Calculated properties

crystal	space group	system	method	remark	highest-frequency Γ mode without LO–TO splitting [cm-1]	observed
HgSnN2	I-42d	-	GGA-PBEsol	without LO-TO splitting	652	-
SiBr3	R-3	at 4 GPa	r²SCAN+D3(BJ)	without LO-TO splitting	589	-
KTlTeSe4	Cm	+1.6% biaxial strain in the (001) plane	GGA-PBEsol	without LO-TO splitting	234	-
ordered MgTe0.25Se0.75	Pm-3m	+2% biaxial strain in the (111) plane, other dimensions held	GGA-PBEsol	without LO-TO splitting	254	-
Pb4SSe2Te	R3m	+3% biaxial strain in the (11-20) plane, other dimensions held	r2SCAN meta-GGA	without LO-TO splitting	197	-
AuAgF6	R-3	-	r2SCAN meta-GGA	without LO-TO splitting	582	-
TaRuCo	P63/mmc	at 6 GPa	PET-OMat-S (machine-learned potential)	without LO-TO splitting	258	-
InTaO4	F-43m	-	r²SCAN+D3(BJ)-ATM	without LO-TO splitting	1019	InTaO4 (P2/c): highest zone-centre phonon = 829 cm⁻¹ (powder, Raman scattering)
ordered In0.8Al0.2As	I-4m2	-	r2SCAN meta-GGA	without LO-TO splitting	346	-
InGaAl2Sb4	Cm	-	GGA-PBEsol	without LO-TO splitting	310	-
ordered Cd0.5Hg0.5Se	P4/mmm	-	BEEF-vdW	without LO-TO splitting	143	-
TaIrRhAl	I-4m2	-	PET-OMAD-S (machine-learned potential)	without LO-TO splitting	314	-
V6RhSi	Pm-3	-	GGA-PBEsol	without LO-TO splitting	339	-
Ga6AsP3Sb2	P1	-	PET-MAD-S 1.6+D3(BJ) (machine-learned potential)	without LO-TO splitting	363	-
NiAs-type NbS	-	-1% uniaxial strain along [1-100]	r2SCAN meta-GGA	without LO-TO splitting	380	-
B1 CrC	-	+1.6% biaxial strain in the (110) plane	HSE06 hybrid DFT	without LO-TO splitting	492	-